InAl₃As₄ [P-43m] | HSE06 | HSE06 hole complexity factor: 2.1 | m_h* in the lightest direction (HSE06): 0.60 m₀ | HSE06 hole effective mass along the heaviest direction: 0.60 m₀ | HSE06 minimum direct VB1–VB2 splitting near the VBM: 0.00 eV | assured N_v*K* for holes (HSE06): 2.1 | assured HSE06 hole DOS effective mass: 0.99 m₀
GaAl₃O₆(0001) surface [R-3] | DD-RSH-CAM, as a correction to r2SCAN (remark: from the mean of two faces 0.5 eV apart) | E_vac − E_VBM (DD-RSH-CAM): 8.69 eV | electron affinity χ calculated with DD-RSH-CAM: -0.03 eV
Cd₄MnTeSe₄(210) surface [I-4] | HSE06, as a correction to r2SCAN+rVV10 | ionization energy (HSE06): 5.93 eV | EA (HSE06, most stable surface): 4.45 eV
NiZnGa [P4₂/mmc] | r2SCAN+rVV10 | mean atomic volume: 14.6 Å^3/atom
YAuBi [F-43m] | r²SCAN | crystal density: 9.99 g/cc | decomposition energy (negative if stable): 142 meV atom⁻¹ | cohesive energy per atom: 3.97 eV atom⁻¹ | total density of states (TDOS) at E_F: 0.65 per eV per atom
Lu2Si2O7 [C2/m] | an estimate of Ce³⁺'s light (PBEsol ΔSCF and a learned potential's force constants) | estimated Ce³⁺ Stokes shift: 0.13 eV | estimated spectral width of each of the two luminescence bands of trivalent cerium at 300 K: 156 meV
Ba₃SrCr₄(PO₄)₈ [C2/m] | r2SCAN+U | shear elastic modulus: 47 GPa | Young's modulus: 116 GPa
TaNb₈ [I4/mmm] | r²SCAN | total magnetic moment per atom: 0.00 μB per atom
Ba₂NdAlO₅ [P2₁] | r2SCAN+rVV10 (remark: 4f moments left out) | total magnetic moment per atom: 0.00 μB per atom
Ta₇Nb [I4/mmm] | r²SCAN | total magnetic moment per atom: 0.00 μB per atom
Sc(SeO₃)Cl(010) surface [Pnma] | band alignment in G0W0 (on r2SCAN's bands) | IP (G0W0, most stable surface): 9.27 eV | E_vac − E_CBM (G0W0, most stable face): 2.65 eV
LiSr₂Ge₃ [Pnnm] | r²SCAN | E_f: -0.65 eV atom⁻¹
Mg16Sn16As15P16N [C2] | HSEsol | calculated fundamental gap including spin–orbit effects: 1.49 eV | crystal density: 4.05 g/cc | decomposition energy (negative if stable): 42 meV atom⁻¹
iridium diboride (IrB₂) [C2/m] | r²SCAN | crystal density: 12.62 g/cc | cohesive energy per atom: 6.55 eV atom⁻¹ | total density of states (TDOS) at E_F: 0.362 per eV per atom
In5As3Se3 [Pmm2] | r2SCAN+rVV10 | total magnetic moment per atom: 0.00 μB per atom
Si3As4 [I-42m] | G0W0@r2SCAN (with r2SCAN's spin-orbit coupling added) | calculated direct QP gap (G₀W₀+SOC): 1.27 eV | calculated E_g,dir − E_g (G0W0+SOC): 0.37 eV
Er₃PdGe₃ [C2/m] | r²SCAN | minimum site-exchange energy of two unlike atoms: 1.37 eV
rocksalt lanthanum monoselenide [Fm-3m] | PBEsol | shear elastic modulus: 34 GPa | Young's modulus: 90 GPa
Hg₃Cd₈RuSe₁₂ [P1] | r2SCAN+rVV10 | bulk elastic modulus: 54 GPa
LiBa₄Mo₂N₇ [P2/c] | r²SCAN | shear elastic modulus: 32 GPa | Young's modulus: 83 GPa
Ca₃PbTi₄O₁₂ [Pm] | r²SCAN | total magnetic moment per atom: 0.00 μB per atom
tetragonal tin monoxide | r2SCAN+rVV10 | mean atomic volume: 17.2 Å^3/atom; vs expt.: volume = 17.48 Å³/atom (diffraction)
LaCoNi₄ [Cmmm] | r²SCAN | total magnetic moment per atom: 0.54 μB per atom
WAl₁₅Bi₈As₈ [C2] | r2SCAN+rVV10 | crystal density: 5.51 g/cc | decomposition energy (negative if stable): 209 meV atom⁻¹ | cohesive energy per atom: 3.55 eV atom⁻¹